DFT-r2SCAN predicts that monoclinic Ca3Ga2N4 (C2/c, monoclinic) (T/K = 300) has a frequency ω at which the normalized cumulative κ_L reaches 50% of 71 cm-1 and a frequency ω at which the normalized cumulative κ_L reaches 90% of 212 cm-1.
DFT-r2SCAN gives Ca2HfZrO6 (P21/c) a first moment of the normalized calcium partial phonon density of states of 208 cm-1, a first moment of the normalized hafnium partial phonon density of states of 161 cm-1, a first moment of the normalized zirconium partial phonon density of states of 232 cm-1 and a first moment of the normalized oxygen partial phonon density of states of 404 cm-1.
r2SCAN+U predicts that 4H-barium manganite has a root-mean-square displacement of Ba along one axis at 298 K of 0.078 angstrom, a root-mean-square displacement of Mn along one axis at 298 K of 0.055 angstrom and a root-mean-square displacement of O along one axis at 298 K of 0.075 angstrom.
r2SCAN+rVV10 predicts that Er(OH)2Cl (P21/m) has a first moment of the normalized erbium partial phonon density of states of 131 cm-1, a first moment of the normalized oxygen partial phonon density of states of 443 cm-1, a first moment of the normalized hydrogen partial phonon density of states of 1644 cm-1 and a first moment of the normalized chlorine partial phonon density of states of 171 cm-1.
DFT-HSE06 predicts that orthorhombic Fe2Mo3O8 (Cmc2_1, orthorhombic) has an electronic contribution to the dielectric constant of 6.08, an index of refraction (n) of 2.47, a birefringence Δn of 0.482, a below-bandgap Fresnel reflectance of 0.179 and an electronic contribution to the polarizability of 22.0 Å³ per formula unit. When Fe2Mo3O8 (hexagonal polar, P63mc) is measured, the electronic permittivity is 5.8 (single crystal, along c, 5 K, infrared reflectivity).
r2SCAN+U gives Co2B2O5 (P-1) a specific isochoric heat capacity c_v at T = 298 K of 0.649 kJ/(kg K).
DFT-r2SCAN predicts that orthorhombic BaZn2Si2O7 (Cmcm, orthorhombic) (T/K = 600) has a lattice contribution to the thermal conductivity along a within one grain of size 100 nm of 1.7 W/mK, an intragrain lattice thermal conductivity along b for a grain size of 100 nm of 0.99 W/mK and a grain-interior phonon thermal conductivity parallel to c at 100 nm grain size of 1.4 W/mK.
DFT-r2SCAN predicts that hexagonal hafnium (P6_3/mmc, hexagonal) has an intrinsic resistivity at 300 K of 52.0 uOhm cm. Experimentally, Hf (hcp, P63/mmc) has a resistivity of 35.5 μΩ cm.
r2SCAN + spin-orbit coupling gives positive charge carriers (holes) in TlSe-type In0.5Ga0.5Te (I4/mcm, tetragonal) (remark: The undoped crystal's own electrons and holes change the coefficient by 10 μV/K or more up to 10²⁰ per cm³ at 300 K, up to 10²⁰ at 600 K and up to 10²⁰ at 900 K, and the second set's often at heavier doping and lower temperature too. Those values, of which some even have their sign reversed, hang on the overlap, and on giving electrons and holes the same relaxation time. r2SCAN can close a real gap. HSE06 gives these bands a gap of 0.05 eV) a largest ratio of power factor to scattering time at room temperature of 4.4 ×10¹⁰ W/(m K² s), a largest ratio of power factor to scattering time at 600 K of 7.8 ×10¹⁰ W/(m K² s) and a largest ratio of power factor to scattering time at 900 K of 11 ×10¹⁰ W/(m K² s).
DFT-HSE06 predicts that CoVS3 (P21/m) has an electronic contribution to the dielectric constant of 13.3, an index of refraction (n) of 3.65, a birefringence Δn of 0.547, a below-bandgap Fresnel reflectance of 0.325 and an electronic contribution to the polarizability of 14.8 Å³ per formula unit.
r2SCAN + spin-orbit coupling predicts that electrons in Cu3AsSeS3 (Cm) (remark: The undoped crystal's own electrons and holes change the coefficient by 10 μV/K or more up to 10²⁰ per cm³ at 300 K, up to 10²⁰ at 600 K and up to 10²¹ at 900 K, and the second set's often at heavier doping and lower temperature too. Those values, of which some even have their sign reversed, hang on the overlap, and on giving electrons and holes the same relaxation time. r2SCAN can close a real gap. HSE06 gives these bands a gap of 0.39 eV) has a Seebeck coefficient at 600 K and a carrier concentration of 1e+18 cm⁻³ of 45 μV/K, a Seebeck coefficient at 600 K and a carrier concentration of 1e+19 cm⁻³ of 43 μV/K, a Seebeck coefficient at 600 K and a carrier concentration of 1e+20 cm⁻³ of 21 μV/K and a Seebeck coefficient at 600 K and a carrier concentration of 1e+21 cm⁻³ of -57 μV/K.
DFT-r2SCAN gives cubic Rb3P6N11 (P4_132, cubic) (T/K = 300) a median phonon mean free path for heat conduction of 9.6 nm, a median speed of heat-carrying phonons of 2.5 km/s and a median heat-carrier lifetime of 12 ps.
DFT-r2SCAN predicts that orthorhombic SrNbO3 (Pnma, orthorhombic) has a Drude plasma frequency of 4.7 eV, a ⟨v_F²⟩^(1/2) of 0.66 ×10⁶ m/s, an ω_log of 34 meV, a root-mean-square phonon energy ħω_2 weighted by electron–phonon coupling of 48 meV, an electron-phonon coupling constant λ times mean square phonon energy of 530 meV² and a phonon energy at which the cumulative electron-phonon coupling λ(ω) reaches half its total of 39 meV.
DFT-HSE06 predicts that tetragonal CaAu2F8 (I422, tetragonal) has an electronic contribution to the dielectric constant of 2.44, an index of refraction (n) of 1.56, a birefringence Δn of 0.052, a below-bandgap Fresnel reflectance of 0.048 and an electronic contribution to the polarizability of 12.8 Å³ per formula unit.
r2SCAN + spin-orbit coupling predicts that holes in Tl2SnF6 (P-3m1) has a Seebeck coefficient at 900 K and a carrier concentration of 1e+18 cm⁻³ of 882 μV/K, a Seebeck coefficient at 900 K and a carrier concentration of 1e+19 cm⁻³ of 684 μV/K, a Seebeck coefficient at 900 K and a carrier concentration of 1e+20 cm⁻³ of 486 μV/K and a Seebeck coefficient at 900 K and a carrier concentration of 1e+21 cm⁻³ of 286 μV/K.
PBEsol+U predicts that trigonal LaIrSbO6 (P312, trigonal) has an electronic contribution to the dielectric constant of 5.88, a vibrational part of the static dielectric constant of 9.71, an index of refraction (n) of 2.42, a birefringence Δn of 0.384, a below-bandgap Fresnel reflectance of 0.173 and an electronic contribution to the polarizability of 18.4 Å³ per formula unit.
DFT-r2SCAN predicts that tetragonal Sc2BC2 (I4/mmm, tetragonal) has a temperature coefficient of resistivity at room temperature of 0.49 % per K, a resistivity ρ at T = 77 K of 0.92 uOhm cm, a current-weighted carrier mean free path ℓ (300 K) of 8.0 nm, a Drude relaxation time at room temperature of 16 fs, a Wiedemann–Franz electronic thermal conductivity at room temperature of 36 W/mK and a Drude plasma frequency of 3.9 eV.
r2SCAN+rVV10 predicts that orthorhombic SrCaMgBi2 (Cmc2_1, orthorhombic) has a first moment of the normalized strontium partial phonon density of states of 90 cm-1, a first moment of the normalized calcium partial phonon density of states of 159 cm-1, a first moment of the normalized magnesium partial phonon density of states of 211 cm-1 and a first moment of the normalized bismuth partial phonon density of states of 72 cm-1.
r2SCAN + spin-orbit coupling gives holes in SrLa2O4 (Cmcm) a Seebeck coefficient at room temperature and a carrier concentration of 1e+18 cm⁻³ of 735 μV/K, a Seebeck coefficient at room temperature and a carrier concentration of 1e+19 cm⁻³ of 537 μV/K, a Seebeck coefficient at room temperature and a carrier concentration of 1e+20 cm⁻³ of 340 μV/K and a Seebeck coefficient at room temperature and a carrier concentration of 1e+21 cm⁻³ of 150 μV/K.
r2SCAN+U gives monoclinic Sr2InMoO6 (P2_1/c, monoclinic) a calculated minimum direct band gap of 1.18 eV.
r2SCAN + spin-orbit coupling gives electrons as charge carriers in trigonal neodymium oxysulfide (P-3m1, trigonal) a largest ratio of power factor to scattering time at room temperature of 6.6 ×10¹⁰ W/(m K² s), a largest ratio of power factor to scattering time at 600 K of 18 ×10¹⁰ W/(m K² s) and a largest ratio of power factor to scattering time at 900 K of 31 ×10¹⁰ W/(m K² s).
r2SCAN+rVV10 and r2SCAN predicts that tetragonal In2SeS2 (I4_1md, tetragonal) has a maximum longitudinal piezoelectric stress coefficient of 0.17 C m⁻², a maximum longitudinal piezoelectric strain coefficient of 6.9 pC/N, a largest shear piezoelectric modulus d of 11.5 pC/N, a magnitude of the hydrostatic piezoelectric strain constant of 2.5 pC/N, a maximum g_33 over all directions of 113 mV m/N and a largest electromechanical coupling k_t² of 1.1 %.
HSE06 + spin-orbit coupling predicts that electrons as charge carriers in orthorhombic LaMg2NbN4 (Pmn2_1, orthorhombic) has a Seebeck coefficient at room temperature and a carrier concentration of 1e+18 cm⁻³ of -441 μV/K, a Seebeck coefficient at room temperature and a carrier concentration of 1e+19 cm⁻³ of -248 μV/K, a Seebeck coefficient at room temperature and a carrier concentration of 1e+20 cm⁻³ of -87 μV/K and a Seebeck coefficient at room temperature and a carrier concentration of 1e+21 cm⁻³ of -49 μV/K.
HSE06 + spin-orbit coupling gives positive charge carriers (holes) in monoclinic C8H16Au2N8Zn (C2/m, monoclinic) a Seebeck coefficient at 900 K and a carrier concentration of 1e+18 cm⁻³ of 668 μV/K, a Seebeck coefficient at 900 K and a carrier concentration of 1e+19 cm⁻³ of 470 μV/K, a Seebeck coefficient at 900 K and a carrier concentration of 1e+20 cm⁻³ of 269 μV/K and a Seebeck coefficient at 900 K and a carrier concentration of 1e+21 cm⁻³ of 55 μV/K.
DFT-r2SCAN gives monoclinic Ti3Se4 (C2/m, monoclinic) (remark: has imaginary modes) a largest imaginary phonon frequency of -109 cm-1 and a phonon cutoff frequency of 313 cm-1.
DFT-r2SCAN predicts that Na2PtH6 (Fm-3m) has an electronic contribution to the dielectric constant of 3.13, a vibrational part of the static dielectric constant of 3.52, an index of refraction (n) of 1.77, a birefringence Δn of 0.000, a below-bandgap Fresnel reflectance of 0.077 and an electronic contribution to the polarizability of 9.50 Å³ per formula unit.
DFT-r2SCAN predicts that alpha-gallium oxide (R-3c, rhombohedral) has an ε_s of 14.1. As measured, Ga2O3 (alpha, corundum, R-3c) has a static permittivity of 12.14 (film, in the basal plane, 300 K, infrared ellipsometry with LST relation).
r2SCAN + spin-orbit coupling predicts that positive charge carriers (holes) in trigonal Nb3TeCl7 (P-3m1, trigonal) (remark: The undoped crystal's own electrons and holes change the coefficient by 10 μV/K or more up to 10¹⁸ per cm³ at 600 K and up to 10²⁰ at 900 K, and the second set's often at heavier doping and lower temperature too. Those values, of which some even have their sign reversed, hang on the gap, and on giving electrons and holes the same relaxation time. r2SCAN usually makes a gap too narrow. HSE06 gives these bands a gap of 1.57 eV; The holes are so heavy that they may hop rather than move in bands, which the calculation assumes) has a largest ratio of power factor to scattering time at room temperature of 5.1 ×10¹⁰ W/(m K² s), a largest ratio of power factor to scattering time at 600 K of 4.7 ×10¹⁰ W/(m K² s) and a largest ratio of power factor to scattering time at 900 K of 4.0 ×10¹⁰ W/(m K² s).
r2SCAN+rVV10 predicts that Al2Se3 (Cc) (at 300 K) has a median phonon mean free path for heat conduction of 89 nm, a median speed of heat-carrying phonons of 2.2 km/s and a median heat-carrier lifetime of 34 ps.
r2SCAN + spin-orbit coupling predicts that tetragonal rhenium nitride tetrachloride (I4, tetragonal) (remark: The undoped crystal's own electrons and holes change the coefficient by 10 μV/K or more up to 10¹⁹ per cm³ at 900 K, and the second set's often at heavier doping and lower temperature too. Those values hang on the gap, and on giving electrons and holes the same relaxation time. r2SCAN usually makes a gap too narrow. HSE06 gives these bands a gap of 1.87 eV) has an intrinsic conductivity per unit relaxation time (σ/τ) at T = 600 K of 0.00019 ×10¹⁸ per Ω m s and an intrinsic conductivity per unit relaxation time (σ/τ) at T = 900 K of 0.012 ×10¹⁸ per Ω m s.
HSE06 + spin-orbit coupling predicts that positive charge carriers (holes) in hexagonal lithium peroxide (P6_3/mmc, hexagonal) has a Seebeck coefficient at 900 K and a carrier concentration of 1e+18 cm⁻³ of 887 μV/K, a Seebeck coefficient at 900 K and a carrier concentration of 1e+19 cm⁻³ of 689 μV/K, a Seebeck coefficient at 900 K and a carrier concentration of 1e+20 cm⁻³ of 491 μV/K and a Seebeck coefficient at 900 K and a carrier concentration of 1e+21 cm⁻³ of 293 μV/K.
HSE06 + spin-orbit coupling predicts that trigonal Sr5Bi2Te2S6 (P-3m1, trigonal) has a Seebeck coefficient S (undoped, DOS scattering, 300 K) of -887 μV/K, a Seebeck coefficient S (undoped, DOS scattering, 600 K) of -499 μV/K and a Seebeck coefficient S (undoped, DOS scattering, 900 K) of -345 μV/K.